Computed values

GFN1-xTB (tight binding) gives B4AlP3As2 (Imm2) (remark: without LO-TO splitting) an ω_max(Γ) of 686 cm-1.

PET-OMat-S (machine-learned potential) predicts that iridium diboride (Pmmn, No. 59) (remark: without LO-TO splitting) has an ω_max(Γ) of 730 cm-1.

PET-OMAD-S (machine-learned potential) predicts that Hg2Pb3S8Sn3 (Cm, No. 8) (remark: without LO-TO splitting) has an ω_max(Γ) of 232 cm-1.

PET-OMat-S+D3(BJ) (machine-learned potential) predicts that C4H12F4O2Se2Sn2 (P-1) (remark: without LO-TO splitting) has an ω_max(Γ) of 3103 cm-1.

MACE-MPA-0 (machine-learned potential) predicts that Pd4TiV (C2/m, No. 12) (remark: without LO-TO splitting) has an ω_max(Γ) of 201 cm-1.

GGA-PBEsol predicts that NTa8 (P42/mnm, No. 136) (remark: without LO-TO splitting) has an ω_max(Γ) of 694 cm-1.

Stillinger-Weber (force field) predicts that HgZn6Te7 (R3m) (remark: without LO-TO splitting) has an ω_max(Γ) of 277 cm-1.

SevenNet-l3i5 (machine-learned potential) gives SbSe2Sn (P21/m, No. 11) (remark: without LO-TO splitting) an ω_max(Γ) of 186 cm-1.

HSE06 gives AlCo2Ga2 (P-3m1, No. 164) (remark: without LO-TO splitting) an ω_max(Γ) of 375 cm-1.

rev-vdW-DF2 predicts that indium selenide bromide (P21/m, No. 11) (remark: without LO-TO splitting) has an ω_max(Γ) of 213 cm-1.

GGA-PBEsol gives V3Te (I-42m) (remark: without LO-TO splitting) an ω_max(Γ) of 328 cm-1.

MACE-MPA-0 (machine-learned potential) gives Co4Si4TaTi3 (Pmm2, No. 25) (remark: without LO-TO splitting) an ω_max(Γ) of 439 cm-1.

GGA-PBEsol predicts that AgPd2Zn (P4/mmm, No. 123) (initial space group P4/mmm) (remark: without LO-TO splitting) has an ω_max(Γ) of 222 cm-1.

PET-MAD-S 1.6 (machine-learned potential) predicts that La2YBiSb (Pmc21) (remark: without LO-TO splitting) has an ω_max(Γ) of 132 cm-1.

r²SCAN gives CuPd2Sn (P4/mmm, No. 123) (remark: without LO-TO splitting) an ω_max(Γ) of 200 cm-1.

r²SCAN+D3(BJ) gives C2H6O6 (P21/c, No. 14) (6 GPa) (remark: without LO-TO splitting) an ω_max(Γ) of 3141 cm-1. Measurements on C2H6O6 (P21/c) at ambient pressure find a highest zone-centre phonon of 3498 cm⁻¹ (295 K, polarized infrared reflectance).

GGA-PBEsol predicts that Ag2AlTi (P4/mmm, No. 123) (remark: without LO-TO splitting) has an ω_max(Γ) of 248 cm-1.

rVV10 predicts that C4H4I2HgN2 (C2/c, No. 15) (remark: without LO-TO splitting) has an ω_max(Γ) of 3119 cm-1.

GGA-PBEsol predicts that Ag2Br3Cs (Cmcm, No. 63) (remark: without LO-TO splitting) has an ω_max(Γ) of 186 cm-1.

SevenNet-0 (machine-learned potential) gives C5Ge6Si5 (Cm, No. 8) (remark: without LO-TO splitting) an ω_max(Γ) of 1042 cm-1.

PET-MAD-S 1.6 (machine-learned potential) gives Pb3S2Se4Zn3 (P3m1, No. 156) (remark: without LO-TO splitting) an ω_max(Γ) of 297 cm-1.

rVV10 gives CoLi2Mn (P4/mmm, No. 123) (remark: without LO-TO splitting) an ω_max(Γ) of 489 cm-1.

GGA-PBEsol gives Co2Fe9Pt (P4/mmm, No. 123) (remark: without LO-TO splitting) an ω_max(Γ) of 309 cm-1.

GGA-PBEsol predicts that AgAlMoPt (F-43m, No. 216) (remark: without LO-TO splitting) has an ω_max(Γ) of 238 cm-1.

HSE06 gives Hg2Te3Zn (I4/mmm, No. 139) (remark: without LO-TO splitting) an ω_max(Γ) of 111 cm-1.

PET-MAD-S 1.6 (machine-learned potential) predicts that Ga2Mg4N (I41/amd, No. 141) (remark: without LO-TO splitting) has an ω_max(Γ) of 556 cm-1.

r²SCAN gives lanthanum oxyorthosilicate (C2/c, No. 15) (remark: without LO-TO splitting) an ω_max(Γ) of 945 cm-1.

PET-OMAD-S+D3(BJ) (machine-learned potential) gives Ti4IrRh3As4 (P-43m) (remark: without LO-TO splitting) an ω_max(Γ) of 310 cm-1.

GGA-PBEsol gives AsAuCa (P-6m2, No. 187) (remark: without LO-TO splitting) an ω_max(Γ) of 194 cm-1.

r²SCAN predicts that Au2MgMn (Fm-3m, No. 225) (remark: without LO-TO splitting) has an ω_max(Γ) of 247 cm-1.

GGA-PBEsol gives Ba2MnO6S (P4/mmm, No. 123) (remark: not the ground state; without LO-TO splitting) an ω_max(Γ) of 466 cm-1.

MACE-MPA-0 (machine-learned potential) gives Al5Ir4 (P-1, No. 2) (remark: without LO-TO splitting) an ω_max(Γ) of 334 cm-1.